- La₂Ir₄ZnGe₃ in P-4m2, No. 115, neutral nitrogen in an interstitial position (Nᵢ), 30-atom supercell, elemental reference states: HSE06 (remark: doubtful: it includes the strain energy of another functional's geometry) ΔEf 1.2 eV
- MgSc₂Co in P4/mmm, No. 123, hafnium-for-scandium substitution (Hf_Sc), sublattice concentration 1/16: PBEsol energy of substitution 0.3 eV
- Zr₂N₂O in C2/m, No. 12: SevenNet-0 (machine-learned potential) enthalpy of formation -2.0 eV/atom
- Nb6InS8 in P3, neutral S interstitial, 30-atom cell, from the pure elements: PBEsol ΔEf 0.7 eV
- IrAl₂ in P-62m, No. 189: TM electronic density of states near the Fermi level (within about 0.2 eV) 0.239 states/eV per atom
- La6As2SbBiP2 in C2/m: BEEF-vdW electronic density of states near the Fermi level (within about 0.4 eV) 0.153 states/eV per atom
- FeRh₂Al₃ in P4/mmm, No. 123, neutral iron on the rhodium site (Fe_Rh), 24-atom supercell, elemental reference states: PBEsol ΔEf 1.7 eV
- Pt₃In₂ in P6₃/mmc, No. 194: r²SCAN a 5.611 Å, lattice constant c 13.83 Å [lab value: a = 5.576, c = 13.692 Å (hexagonal Pt3Tl2 type, 300 K, x-ray powder diffraction)]